DFT (r2SCAN) predicts that SrCaC2O6 [Pmc21] has a mean atomic volume of 12.4 Å³ per atom. Experimentally, it has a volume of 12.24 Å³/atom (diffraction). DFT (PBE) gives the (101̄1) surface of hcp Cd [No. 194] (film thickness 11.9 Å) an average nearest-neighbor distance ⟨dNN⟩ of 3.004 Å and a minimum nearest-neighbour distance of 3.004 Å. DFT (LDA) predicts that the (110) surface of CsCl-type AgLi (film thickness 4.4 Å) has a density of electronic states g(E) within roughly 0.2 eV on either side of the Fermi level of 0.315 states/eV per atom. PBE+rVV10L predicts that Sn₃SiC₄ [No. 215] (remark: doubtful: it includes the strain energy of another functional's geometry) has a ΔHf of 0.54 eV/atom. HSE06@PBE predicts that the (001) surface of argutite (GeO₂) (film thickness 4.4 Å) has a computed band gap Eg of 2.07 eV. As measured, bulk GeO2 (rutile, P42/mnm) has a band gap of 4.68 eV. SevenNet-l3i5 (machine-learned potential) predicts that chromium carbide (Cr₂C) [No. 164] has a mean atomic volume of 9.9 Å³ per atom. DFT (PBE) predicts that WC-type MoN [No. 187] has a mean atomic volume of 10.2 Å³ per atom. Measurements on MoN (P63mc) find a volume of 10.01 Å³/atom (diffraction). TPSS gives magnesium zinc cadmium selenide (MgZnCd₈Se₁₀) [No. 6] a hole effective mass (harmonic mean over directions) of 0.237 m_e and a mixing energy relative to MgCd₄Se₅ and ZnCd₄Se₅ in the Cm structure of 0.003 meV atom⁻¹. DFT (PBEsol) predicts that a neutral missing Te atom (6-fold site) in a sheet of SnSb₂Te₄ (28 atoms per supercell, pure elements as reference) has an energy of formation of 1.92 eV. MACE-MPA-0 (machine-learned potential) gives ferroelectric NbLiO₃ a mean atomic volume of 11.2 Å³ per atom. As measured, it has a volume of 10.61 Å³/atom (293 K, diffraction). DFT (PBE) predicts that titanium oxide (TiO₂) [No. 154] has a mean atomic volume of 20.0 Å³ per atom. Experiment gives TiO2 (P42/mnm) a volume of 10.41 Å³/atom (diffraction). DFT (PBE) gives SnSiO4 [Immm] a hole effective mass (harmonic mean over directions) of 1.551 m_e and a highest Γ-point phonon frequency of the simulation cell of 838.8 1/cm. HSEsol gives the (001) surface of rock-salt ZnO [No. 225] (film thickness 10.7 Å) a computed band gap Eg of 2.39 eV. In experiments on bulk ZnO (P63mc), the band gap is 3.37 eV (300 K). PBEsol+D3(BJ) gives the (101̄0) surface of 2H-SiC (H-passivated thin film, t = 13.4 Å) an ionization energy of 4.90 eV. DFT (PBE) predicts that the (010) surface of Ag2ZnSnO4 [C2/m] (6.4 Å film) has an electron affinity χ of 4.97 eV. DFT (PBE) gives δ′-Ti₂N [No. 141] a density of electronic states g(E) within roughly 0.2 eV on either side of the Fermi level of 0.436 states/eV per atom. DFT (PBE) predicts that the (110) surface of intermetallic CoRh [No. 123] (film thickness 7.5 Å) has a net magnetic moment μ of 1.01 Bohr magnetons per atom. PET-OMat-S (machine-learned potential) gives a neutral Ge vacancy in LaMn2Ge2 [I4/mmm] (25-atom cell, from the pure elements) an energy of formation of 2.90 eV. rev-vdW-DF2 predicts that a free-standing 2D crystal of CdTeMoO₆ [No. 113] (number of layers: 2) has a cleaving energy of 0.45 J/m^2. DFT (PBEsol) gives Cu2Sb [P4/nmm] a density of electronic states g(E) within roughly 0.2 eV on either side of the Fermi level of 0.292 states/eV per atom. DFT (r2SCAN) gives a neutral Ba self-interstitial in Ba₄KSb₃O [No. 140] (36-atom supercell) a maximum host-atom displacement Δr_max of 1.587 Å. DFT (PBE) gives galena (PbS) a mean atomic volume of 27.1 Å³ per atom. When it is measured, the volume is 25.86 Å³/atom (120 K, diffraction). DFT (PBEsol) predicts that a neutral Ni self-interstitial in magnesium nickel boride (Mg₃Ni₂₀B₆) [No. 225] (29-atom supercell) has a maximum host-atom displacement Δr_max of 0.132 Å. DFT (PBE) gives the (110) surface of xenotime-type ScAsO₄ (film thickness 7.2 Å) an ionization energy of 7.81 eV.